Simulation summary

Crystal, Space group, Case, Method, Result, observed
chalcopyrite ZnSnAs2, "I-42d, tetragonal", "substitutional beryllium on the zinc site (Be_Zn), 1 out of 8", GW (G₀W₀@r2SCAN), calculated largest eigenvalue gap in the neighborhood of the Fermi level 0.716 eV; calculated highest occupied to lowest unoccupied eigenvalue gap 0.716 eV, undoped ZnSnAs2 (I-42d): band gap 0.59 eV (single crystal)
Be2Zn3SSe4, "Cm, monoclinic", -, GGA-PBEsol, G_Hill 37.62 GPa; isotropic Young's modulus in the Voigt–Reuss–Hill (VRH) scheme 96.17 GPa; ν_VRH 0.278; polycrystalline longitudinal sound velocity 5.039 km s⁻¹; transverse elastic wave velocity in the polycrystal 2.792 km s⁻¹, -
LaTaSi3, "P6_3/mmc, hexagonal", "(11-20) face, 6.2 Å thick film", optB88-vdW, calculated energy gap 0.00 eV, -
HfVAu4, "P4/mmm, tetragonal", -, LDA, average DOS within approximately ±0.2 eV of the Fermi level 0.815 states/eV per atom; spin polarisation of the electronic states near the Fermi level 58.65 %; maximum local spin moment 1.584 μB, -